Computed values

GaAuCa [Imm2] by r2SCAN => volume 21.4 A^3/atom; vs expt.: GaAuCa (Pnma): volume = 21.31 Å³/atom (diffraction)
BaLaSi2 [P21/m], Hf substituting for Ba, 1 in 8 by HSE06 => density of states N(E) averaged over approximately EF ± 0.4 eV 0.536 states/eV per atom
GaIn2Sb3 [P3m1] by r2SCAN => lattice parameter along the a axis 4.525 angstrom, c-axis length 22.43 angstrom
AlPt4La2Si3 [C222] by HSE06 => density of states N(E) averaged over approximately EF ± 0.4 eV 0.433 states/eV per atom